DFT results

Within HISS, Li2MnCl4 (Cmmm) is found to have a net magnetic moment μ of 0.71 μB/atom.
Within r²SCAN, Zr4Mn3Rh (P4/mmm) is found to have a cell volume per atom of 18.4 Å3/atom.
Within vdW-DF2, HfTiCo2B6 (hafnium titanium cobalt boride) (No. 12) (SL with (m, n) = (2, 2)) is found to have a cell volume per atom of 9.1 Å3/atom.
Within SevenNet-l3i5 (machine-learned potential), Pt2InGaSi2 (P21/m) (2 + 2 superlattice) is found to have a G_VRH of 12.16 GPa, a polycrystalline Young's modulus (Hill) of 35.07 GPa, a Hill-averaged Poisson ratio of 0.442, a vL (polycrystal) of 3.497 km/s, a shear sound speed (polycrystalline) of 1.127 km/s and a Debye characteristic temperature from elastic data of 145.1 K.
Within GGA-PBEsol, Zr6MnInBi intermetallic (No. 174) is found to have a cell volume per atom of 21.2 Å3/atom.
Within HSE06, Rb2CuP (Cmcm) is found to have a calculated bandgap of 1.86 eV.
Within r²SCAN, YLuLa6O2 (yttrium lutetium lanthanum oxide) (No. 51) (SL with (m, n) = (2, 2)) is found to have an average distance from Y to its 12 nearest neighbors of 3.667 Å.
Ga2Se2Te (No. 109) was studied in GGA-PBEsol, where its cell volume per atom equals 28.3 Å3/atom. In experiments on Ga2Se2Te (I41md), the volume is 28.26 Å³/atom (diffraction).
HfMn2P2 (hafnium manganese phosphide) (No. 139) was studied in vdW-DF-cx, where its near-Fermi-level density of states (DOS, window half-width ≈ 0.4 eV) equals 0.720 states/eV per atom.
V2Cu2AlIn intermetallic (No. 129) (SL with (m, n) = (2, 2)) was studied in PET-OMat-S (machine-learned potential), where its cell volume per atom equals 14.6 Å3/atom.
Within OFR2, BaMg2Pt intermetallic (No. 63) is found to have a near-Fermi-level density of states (DOS, window half-width ≈ 0.4 eV) of 0.548 states/eV per atom.
Within Stillinger-Weber (force field), Zn4S2TeSe (No. 82) (SL with (m, n) = (1, 1)) is found to have an incompressibility of 82 GPa.
TaPtSe4 (P-3m1) (1 + 1 superlattice) was studied in optB88-vdW, where its heat of formation equals -0.54 eV/atom.
Hf3Ru2Ir intermetallic (No. 123) was studied in HSE06, where its heat of formation equals -1.00 eV/atom.
Within PET-OMat-S (machine-learned potential), ordered NbMo2.5W2.5 (No. 13) (SL with (m, n) = (2, 2)) is found to have a cell volume per atom of 16.3 Å3/atom.
Within SevenNet-l3i5 (machine-learned potential), TiGaRuIr (R-3m) (4 + 4 superlattice) is found to have a cell volume per atom of 14.5 Å3/atom.
Ti2Ni2SiGe (No. 11) (SL with (m, n) = (2, 2)) was studied in PET-OMat-S (machine-learned potential), where its heat of formation equals -0.74 eV/atom.
Sc6In2CN (No. 123) (SL with (m, n) = (2, 2)) was studied in GGA-PBEsol, where its heat of formation equals -0.98 eV/atom.
Within GGA-PBEsol, GdNiSn intermetallic (No. 194) is found to have a cell volume per atom of 20.3 Å3/atom. Experiment gives GdNiSn (Pnma) a volume of 20.76 Å³/atom (diffraction).
VZnCd2 intermetallic (No. 123) was studied in GGA-PBEsol, where its cell volume per atom equals 16.5 Å3/atom.
Within SCAN+rVV10, Sc4SnGeS2 (No. 13) (SL with (m, n) = (2, 2)) is found to have a near-Fermi-level density of states (DOS, window half-width ≈ 0.4 eV) of 0.525 states/eV per atom.
YLuH2ClI3 (P3m1) (2 + 2 superlattice) was studied in MGGAC, where its calculated bandgap equals 3.72 eV.
MoWBC2 (No. 25) (SL with (m, n) = (2, 2)) was studied in r²SCAN, where its near-Fermi-level density of states (DOS, window half-width ≈ 0.4 eV) equals 0.431 states/eV per atom.
Within HSE06, CeSnO4 (cerium tin oxide) (No. 166) (SL with (m, n) = (2, 2)) is found to have a calculated bandgap of 2.84 eV.
Within GGA-PBEsol, Mn3Fe3Co2 (P21/m) (2 + 2 superlattice) is found to have a heat of formation of -0.06 eV/atom.
Within PBEsol+DMFT, NiPtAuZn (P4/mmm) (2 + 2 superlattice) is found to have a largest lasting magnetic moment of any d shell in the paramagnetic regime of 0.480 Bohr magnetons, a maximum equal-time d-shell moment of 1.048 Bohr magnetons and a quasiparticle mass renormalization of 2.006.
Within GGA-PBEsol, YSiGe (No. 13) (SL with (m, n) = (2, 2)) is found to have a near-Fermi-level density of states (DOS, window half-width ≈ 0.4 eV) of 0.369 states/eV per atom.
Within PBEsol+DMFT, B2 RhGa (No. 221) is found to have a largest lasting magnetic moment of any d shell in the paramagnetic regime of 0.053 Bohr magnetons, a maximum equal-time d-shell moment of 1.172 Bohr magnetons and a quasiparticle mass renormalization of 1.086.
Nb2Ta2Co6AgIr (No. 160) (SL with (m, n) = (2, 2)) was studied in GGA-PBEsol, where its cell volume per atom equals 13.3 Å3/atom.
Fe2CoPt intermetallic (No. 187) was studied in optB88-vdW, where its near-Fermi-level density of states (DOS, window half-width ≈ 0.4 eV) equals 1.145 states/eV per atom, its spin polarization near EF equals -56.50 % and its largest on-site spin moment equals 2.715 Bohr magnetons.
VSnO4 (vanadium tin oxide) (No. 113) (SL with (m, n) = (2, 2)) was studied in GGA-PBEsol, where its cell volume per atom equals 10.9 Å3/atom.
Within rev-vdW-DF2, a sheet of PbAt2 is found to have a VBM depth below vacuum of 6.04 eV.